{"formula": "MgNiCuZn", "sg": "F-43m", "case": "at 2.5 GPa", "xc": "DFT (LDA)", "lowest optical phonon at the zone centre (negative if imaginary) [cm⁻¹]": 165.9}
{"formula": "intermetallic W7Ir", "sg": "C2/m", "xc": "DFT-PBEsol", "lowest optical phonon at the zone centre (negative if imaginary) [cm⁻¹]": 47.06, "electron-phonon coupling constant λ": 0.718, "electrons' mean free path at 300 K [nm]": 3.831}
{"formula": "intermetallic TiAuIn2", "sg": "P4/mmm", "xc": "HISS+SOC", "density of states within about 0.2 eV of the Fermi level [states/eV per atom]": 0.447, "mean Fermi velocity [10⁵ m/s]": 5.481}
{"formula": "intermetallic Pd7Al", "sg": "Fm-3m", "xc": "DFT-PBEsol", "Poisson's ratio (Hill average)": 0.359, "longitudinal speed of sound in a polycrystal [km/s]": 5.034, "transverse speed of sound in a polycrystal [km/s]": 2.362, "elastic Debye temperature [K]": 325.3}
{"formula": "NaN3", "sg": "C2/m", "xc": "optPBE-vdW", "calculated smallest direct gap [eV]": 4.330}
{"formula": "magnesium silicide", "sg": "Fm-3m", "xc": "HSE12s", "calculated band gap [eV]": 0.48, "lab value": "band gap 0.77 eV (extrapolated to 0 K)"}
{"formula": "Al2As2Cs2S", "sg": "C2/m", "xc": "DFT-PBEsol", "remark": "doubtful: two programs disagree under PBEsol", "mean electron effective mass [electron masses]": 0.35}
{"formula": "CsVTe3", "sg": "C2221", "xc": "DFT (r2SCAN)", "density of states within about 0.2 eV of the Fermi level [states/eV per atom]": 0.269}
{"formula": "AsGa4PSb2", "sg": "Pmm2", "case": "-0.75% uniaxial strain along [010]", "xc": "B3PW91", "calculated band gap [eV]": 1.02}
{"formula": "MgPd2O3 (magnesium palladium oxide)", "sg": "C2/m", "case": "on the lattice of MgNi2O3", "xc": "hybrid DFT (HSE06)", "density of states within about 0.4 eV of the Fermi level [states/eV per atom]": 0.291}
{"formula": "AlGaS2Te", "sg": "Cc", "xc": "MS1", "volume [Å³ per atom]": 26.5}
{"formula": "MgNiO2 (magnesium nickel oxide)", "sg": "P4/mmm", "xc": "DFT (LDA)", "remark": "doubtful: the run may have ended in a false, metastable or unconverged electronic or spin state", "highest zone-centre vibration of the computed cell [cm⁻¹]": 568.3}
{"formula": "As4Rh4SSe3", "sg": "R3", "xc": "DFT-PBEsol", "static dielectric constant": 25.5}
{"formula": "intermetallic LuZr4", "sg": "I4/m", "xc": "PET-OMat-S (machine-learned potential)", "elastic constant C44 [GPa]": 33.25, "Poisson's ratio (Hill average)": 0.347, "longitudinal speed of sound in a polycrystal [km/s]": 3.774, "transverse speed of sound in a polycrystal [km/s]": 1.828, "elastic Debye temperature [K]": 211.8}
{"formula": "Nb2Si (niobium silicide)", "sg": "P-62m", "xc": "DFT (r2SCAN)", "volume [Å³ per atom]": 16.5}
{"formula": "Mg2CdZnS4 (magnesium cadmium zinc sulfide)", "sg": "P-42m", "xc": "r2SCAN+D3(BJ)-ATM", "mean electronic relative permittivity": 4.544, "long-wavelength refractive index (mean over directions)": 2.132, "birefringence (extraordinary less ordinary index)": -0.028}
{"formula": "NbIrSi (niobium iridium silicide)", "sg": "F-43m", "xc": "GW (G₀W₀@HSE06)", "calculated band gap [eV]": 0.94}
{"formula": "intermetallic Al3W2Mo", "sg": "P2/m", "xc": "EAM (force field)", "shear modulus (Hill average) [GPa]": 43.08, "Young's modulus (Hill average) [GPa]": 114.0, "Poisson's ratio (Hill average)": 0.323, "longitudinal speed of sound in a polycrystal [km/s]": 4.307, "transverse speed of sound in a polycrystal [km/s]": 2.203, "elastic Debye temperature [K]": 285.9}
{"formula": "ZrGe", "sg": "Cmcm", "case": "+1.5% biaxial strain in the (001) plane", "xc": "OFR2", "density of states within about 0.2 eV of the Fermi level [states/eV per atom]": 0.357, "mean Fermi velocity [10⁵ m/s]": 4.195, "energy relative to the unstrained cell [meV/atom]": 4.795, "mean in-plane stress, positive in tension [GPa]": 3.176}
{"formula": "ordered Mg0.75Cd0.25O", "sg": "Pmmm", "case": "+0.75% uniaxial strain along [100]", "xc": "DFT-PBEsol", "lowest optical phonon at the zone centre (negative if imaginary) [cm⁻¹]": 114.3, "mean electronic relative permittivity": 3.983, "long-wavelength refractive index (mean over directions)": 1.996}
{"formula": "Sr2BaGa", "sg": "P4mm", "xc": "SevenNet-0 (machine-learned potential)", "remark": "without LO-TO splitting", "highest zone-center phonon frequency [cm⁻¹]": 99}
{"formula": "ZrTaO4F", "sg": "P2221", "xc": "TM", "formation energy [eV per atom]": -3.21}
{"formula": "AlB2GaN4", "sg": "Amm2", "case": "-2.25% biaxial strain in the (001) plane", "xc": "DFT (r2SCAN)", "energy relative to the unstrained cell [meV/atom]": 14.14, "mean in-plane stress, positive in tension [GPa]": -12.22}
{"formula": "Ta2Se (tantalum selenide)", "sg": "P4/nmm", "case": "+1.6% uniaxial strain along [100]", "xc": "optB88-vdW", "density of states within about 0.2 eV of the Fermi level [states/eV per atom]": 0.637, "energy relative to the unstrained cell [meV/atom]": 2.479, "uniaxial stress, positive in tension [GPa]": 2.674}